r2SCAN run on Nb3Sr2CsO10 (space group P4/mmm, no. 123) finished: average volume per atom = 15.0 Å3/atom; vs experiment: volume = 14.71 Å³/atom (diffraction)
PBEsol run on Rh2Cu (space group Pmmn) finished: average volume per atom = 12.9 Å3/atom
PBE run on Rh7La2Ba2 (space group P-3m1, no. 164) finished: average volume per atom = 22.6 Å3/atom
r2SCAN run on Pd6EuLa (space group P4/mmm, no. 123) finished: average volume per atom = 18.2 Å3/atom
r2SCAN run on NaCaAs (space group P4/nmm) finished: average volume per atom = 24.5 Å3/atom
r2SCAN run on Cr2Li2CO2 (space group R-3m, no. 166) finished: average volume per atom = 8.6 Å3/atom
r2SCAN+rVV10 run on CsSrCu4Si2 (space group P63/mmc) finished: average volume per atom = 21.5 Å3/atom
r2SCAN run on thortveitite-type In2Ge2O7 finished: average volume per atom = 13.0 Å3/atom; vs experiment: volume = 12.73 Å³/atom (300 K, diffraction)
r2SCAN run on Li3TaMoN4 (space group R3m) finished: average volume per atom = 9.6 Å3/atom
r2SCAN+rVV10 run on BeMg2Cl6 (space group P-31m, no. 162) finished: average volume per atom = 20.6 Å3/atom
PBE run on Cs4LiTiO4 (space group I-4) finished: average volume per atom = 46.3 Å3/atom
r2SCAN run on PuPd2Si2 (space group I4/mmm) finished: average volume per atom = 17.3 Å3/atom
r2SCAN run on PbPt2Y2Lu3 (space group I-42m, no. 121) finished: average volume per atom = 25.1 Å3/atom
r2SCAN run on Au2MgS2 (space group P41212, no. 92) finished: average volume per atom = 23.1 Å3/atom
r2SCAN run on RhLaP (space group I41md, no. 109) finished: average volume per atom = 20.6 Å3/atom
r2SCAN run on Ti4Ga2N3 (space group R-3m, no. 166) finished: average volume per atom = 12.0 Å3/atom